First-principles data

* hcp Cd (P63/mmc): PBEsol a 3.012 Å, lattice parameter c 5.287 Å, ρ 8.986 g/cm^3, mean nearest-neighbour distance 3.012 Å, minimum distance from Cd to its nearest neighbors 3.012 Å, longest Cd bond length in the first coordination shell 3.164 Å; vs experimental value: a = 2.97, c = 5.61 Å (hcp, 298 K), density 8650 kg/m³, or 8.65 g/cm³ (hcp, 293 K)
* CSi (P63/mmc): rSCAN (remark: doubtful: it includes the strain energy of another functional's geometry) energy difference ΔE with respect to the wurtzite phase 852.6 meV atom⁻¹
* c-BN, -1.5% biaxial strain in the (001) plane: GW (G0W0@PBE) computed band gap E_g 5.88 eV; vs experimental value: unstrained BN (zincblende, F-43m): band gap 6.4 eV (300 K)
* barium zinc nitride Ba2ZnN2 (I4/mmm): PBEsol computed minimum vertical band gap 0.442 eV
* potassium silver chloride KAgCl2 (P4/mmm): PBEsol Debye temperature from elastic wave velocities 202.3 K
* Ag-Al compound AgAl (P-3m1): PBE mean atomic volume 17.1 Å³/atom; vs experimental value: AgAl (R-3m): volume 17.18 Å³/atom (diffraction)
* Pt-Cu-In compound Pt2CuIn (P4/mmm): PBEsol bulk modulus K 198 GPa
* ruthenium phosphide Ru2P (Fm-3m): r2SCAN mean atomic volume 14.0 Å³/atom; vs experimental value: Ru2P (Pnma): volume 13.09 Å³/atom (diffraction)
* Ni-Al compound NiAl2 (P-3m1): EAM (force field) (remark: doubtful: it relaxed to a cell whose proportions differ from the given one's by over 8%) mean atomic volume 14.8 Å³/atom
* zinc blende Si0.5Ge0.5 (F-43m), at 1.5 GPa: GW (G0W0@PBE) computed band gap E_g 0.99 eV; vs experimental value: Si0.5Ge0.5 (alloy, amorphous): optical gap 1.45 eV (film, hydrogenated a-Si,Ge:H, about 50 at.% Ge, glow discharge, Tauc plot)
* wurtzite SZn, +1% uniaxial strain along [0001]: PBEsol (remark: without LO-TO splitting) highest-frequency Γ mode without LO–TO splitting 334 cm⁻¹; vs experimental value: unstrained SZn (F-43m): highest zone-centre phonon 278 cm⁻¹ (at 16 K, by Raman scattering)
* niobium hafnium carbide Nb2HfC (P63/mmc): PET-MAD-S 1.6 (machine-learned potential) mean atomic volume 16.1 Å³/atom
* ruthenium phosphide RuP2 (Immm): PBEsol mean atomic volume 14.6 Å³/atom; vs experimental value: RuP2 (Pnnm): volume 14.42 Å³/atom (diffraction)
* niobium carbide Nb2C (P-3m1): r2SCAN ρ_0λ along c 22.98 10⁻¹⁶ Ω m²
* ordered Sn0.875Si0.125 (P-43m): PBEsol bulk modulus K 46 GPa
* AlBNP (P3m1), -0.5% uniaxial strain along [1-100]: PBEsol a 3.144 Å, lattice parameter c 5.309 Å, ρ 3.015 g/cm^3, mean nearest-neighbour distance 1.764 Å, minimum distance from B to its nearest neighbors 1.593 Å, longest B bond length in the first coordination shell 1.593 Å
* 2H-Ag: PBE minimum optical phonon frequency ω_min at the Γ point (imaginary modes negative) 64.01 cm⁻¹
* Ca-Ir compound CaIr2 (Fd-3m), on the lattice of SrIr2: PBEsol mean nearest-neighbour distance 2.859 Å, average Ca-site bond length (16 nearest neighbors) 3.206 Å
* ordered Ga0.5Al0.5N (R3m): PBEsol a 3.138 Å, lattice parameter c 15.37 Å, ρ 4.741 g/cm^3, mean nearest-neighbour distance 1.905 Å
* Ti-W-Al compound Ti3W3Al2 (R32): PBEsol (remark: doubtful) intrinsic resistivity at 300 K 164.0 micro-ohm cm
* rock-salt NaBr (Fm-3m): PBEsol directionally averaged hole effective mass (harmonic mean) 0.948 mₑ, shear modulus (VRH average) 12.33 GPa, aggregate Young's modulus Y (VRH) 31.17 GPa, single-crystal elastic constant C11 47.28 GPa, single-crystal elastic constant C12 9.42 GPa; vs experimental value: shear modulus 11.4 GPa, Young's modulus 29 GPa, C11 40.37 GPa (single crystal, 298 K), C12 10.01 GPa (300 K)
* K (Im-3m), at 4 GPa: PET-OMAD-S (machine-learned potential) mean atomic volume 43.4 Å³/atom; vs experimental value: K (Im-3m) at ambient pressure: volume 71.77 Å³/atom (66 K, diffraction)
* hafnium tungsten titanium carbide HfWTiC3 (P3m1), on the lattice of HfWVC3: PBEsol ρ_0λ along c 14.94 10⁻¹⁶ Ω m²
* Nb3Sb (Pm-3n): r2SCAN (remark: doubtful) intrinsic resistivity at 300 K 73.2 micro-ohm cm; vs experimental value: resistivity 70 μΩ cm (single crystal, 295 K, spot-welded leads)